pyrite-type lead dioxide was studied in r2SCAN meta-GGA, where its atomic volume equals 13 Å³/atom. Measurements on PbO2 (P42/mnm) find a volume of 13.88 Å³/atom (diffraction).
Within HSE06 hybrid DFT, ordered Ge<sub>0.25</sub>Sn<sub>0.5</sub>Si<sub>0.25</sub> [Cm, #8] is found to have an alloy formation enthalpy from the Cmme parent compounds GeSi<sub>3</sub> and GeSn<sub>3</sub> of 70.81 meV per atom.
Within DFT-LDA, YNi<sub>4</sub>In [F-43m, #216] is found to have an enthalpy of formation of -0.4 eV/atom.
Within HSE06 hybrid DFT, w-boron nitride (+1.5% shear strain between [11-20] and [1-100]) (remark: without LO-TO splitting) is found to have a top zone-centre optical mode of 1156 cm^-1. As measured, unstrained BN (hexagonal, AA' stacking, P63/mmc) has a highest zone-centre phonon of 1367 cm⁻¹ (infrared spectroscopy).
Within rev-vdW-DF2, CdI2-type silicon disulfide [P-3m1, #164] is found to have an atomic volume of 18 Å³/atom. Experimentally, SiS2 (I-42d) has a volume of 21.34 Å³/atom (diffraction).
Within r2SCAN meta-GGA, ordered InAs<sub>0.4</sub>Sb<sub>0.6</sub> [R3m, #160] (+0.75% biaxial strain in the (11-20) plane) is found to have a relative change in the (11-20) interplanar spacing of -0.563 %.
Within PET-OMat-S (machine-learned potential), In<sub>3</sub>GaP<sub>2</sub>Sb<sub>2</sub> [C2/m, #12] (on the lattice of In3GaAs2Sb2) is found to have a lowest optical phonon frequency at Γ (imaginary shown as negative) of -87.04 cm^-1.
CdHg2ZnS4 [Cm] (-1% uniaxial strain along [100]) was studied in Stillinger-Weber (force field), where its lowest optical phonon frequency at Γ (imaginary shown as negative) equals 62.57 cm^-1.
Within PET-MAD-S 1.6 (machine-learned potential), SrPtGe<sub>3</sub> [I4mm, #107] (+3.6% uniaxial strain along [001]) is found to have a strain energy of 7.797 meV per atom and a tension-positive uniaxial stress of 3.358 GPa.
CuAlSTe [I2<sub>1</sub>2<sub>1</sub>2<sub>1</sub>, #24] was studied in r2SCAN meta-GGA, where its reciprocal of the direction-averaged inverse hole effective mass equals 0.416 mₑ.
MnVCo<sub>6</sub>Ga<sub>4</sub> [C2/m, #12] was studied in optB86b-vdW, where its calculated energy gap equals 0.0 eV.
Within rev-vdW-DF2, InGaS2 [Cm] is found to have a reciprocal of the direction-averaged inverse hole effective mass of 0.393 mₑ, a Voigt–Reuss–Hill shear modulus of 21.41 GPa, a Hill Young's modulus E<sub>H</sub> of 52.79 GPa and a polycrystalline Poisson's ratio ν (Hill average) of 0.233.
Nb<sub>2</sub>RuNi [P4/mmm, #123] was studied in DFT (PBEsol), where its bulk elastic modulus equals 231 GPa.
Within r2SCAN+rVV10, Mg<sub>3</sub>Zn<sub>2</sub>Cu [Cmmm, #65] is found to have an enthalpy of formation of -0.1 eV/atom.
Na<sub>2</sub>HgGeTeSSe<sub>2</sub> [P1, #1] was studied in PET-OMAD-S (machine-learned potential), where its lowest optical phonon frequency at Γ (imaginary shown as negative) equals 34.49 cm^-1.
AlB2-type tantalum diboride (-2% uniaxial strain along [11-20]) was studied in HSE06 hybrid DFT, where its N(E) within ~0.2 eV of E<sub>F</sub> equals 0.279 states/eV per atom, its average Fermi velocity equals 10.41 10⁵ m/s, its strain energy equals 6.671 meV per atom and its tension-positive uniaxial stress equals -12.22 GPa.
NaCaCdAs [F-43m, #216] was studied in PET-OMAD-S (machine-learned potential), where its atomic volume equals 24 Å³/atom.
Within HSE06 hybrid DFT, CoAl<sub>2</sub> [Fm-3m, #225] (remark: without LO-TO splitting) is found to have a top zone-centre optical mode of 334 cm^-1.
Within PBEsol+D3, LiCd<sub>2</sub>GaS<sub>4</sub> [I-42m, #121] (on the lattice of LiZn2GaS4) is found to have a calculated energy gap of 2.3 eV.
Within MACE-MPA-0 (machine-learned potential), MgLaNO [Pmc2<sub>1</sub>, #26] is found to have an enthalpy of formation of -2.0 eV/atom.
Within HISS+SOC, ordered GaP<sub>0.8</sub>Sb<sub>0.2</sub> [R3m, #160] is found to have a calculated smallest valence-to-conduction band gap at the same k-point of 0.722 eV and a reciprocal of the direction-averaged inverse hole effective mass of 0.205 mₑ.
Within DFT (PBEsol), CsAgMgTe2 [I-4m2] is found to have a conduction-band effective mass of 0.17 mₑ.
TiAgZnGa [P4mm] was studied in DFT (PBEsol), where its enthalpy of formation equals -0.2 eV/atom.
Within r2SCAN+rVV10, hexagonal GST-147 [P-3m1, #164] (+0.8% uniaxial strain along [1-100]) is found to have a strain energy of 0.392 meV per atom and a tension-positive uniaxial stress of 0.497 GPa.
strontium selenate (SrSeO<sub>4</sub>) [I4<sub>1</sub>/a, #88] (-0.75% biaxial strain in the (001) plane) was studied in r2SCAN meta-GGA, where its lattice parameter a equals 5.198 Å, its lattice constant c equals 12.26 Å, its mass density equals 4.623 g/cm3, its nearest-neighbor distance averaged over all atoms equals 1.802 Å, its minimum first-shell distance around Se equals 1.646 Å and its longest Se–neighbour distance in the first coordination sphere equals 1.646 Å. Measurements on unstrained SrSeO4 (monoclinic, P21/c) find a density of 4.23 g/cm³.
Within MACE-MPA-0 (machine-learned potential), BaAl<sub>2</sub>As<sub>2</sub> [R-3m, #166] is found to have a Voigt–Reuss–Hill shear modulus of 30.71 GPa, a Hill Young's modulus E<sub>H</sub> of 77.23 GPa, an elastic stiffness c11 of 92.46 GPa, an elastic stiffness c12 of 23.71 GPa, an elastic stiffness c13 of 37.86 GPa and an elastic stiffness c33 of 95.62 GPa.
VPdNi<sub>2</sub>Ge<sub>2</sub> [P4mm, #99] was studied in PET-OMAD-S (machine-learned potential) (remark: without LO-TO splitting), where its top zone-centre optical mode equals 296 cm^-1.
CaCo<sub>2</sub>SiSb [I4mm, #107] (-2.4% biaxial strain in the (001) plane) was studied in MACE-MPA-0 (machine-learned potential), where its atomic volume equals 17 Å³/atom.
Pb<sub>3</sub>Zn<sub>2</sub>Te<sub>5</sub> [R3m, #160] was studied in optB88-vdW, where its reciprocal of the direction-averaged inverse hole effective mass equals 0.504 mₑ.
Within r2SCAN+D3(BJ), Ca<sub>4</sub>MgZnO<sub>6</sub> [C2/m, #12] (remark: doubtful: it includes the strain energy of another functional's geometry) is found to have an enthalpy of formation of -2.9 eV/atom.
BS [P-3m1] was studied in PBEsol0, where its calculated energy gap equals 3.6 eV. Experiment gives BS (rhombohedral (r-BS), R-3m) an optical gap of 3.1 eV (powder, absorption onset at 400 nm, p-type, UV-vis absorption).
Within DFT (PBEsol), BaAgZnGa<sub>2</sub> [I-4m2, #119] is found to have an atomic volume of 22 Å³/atom.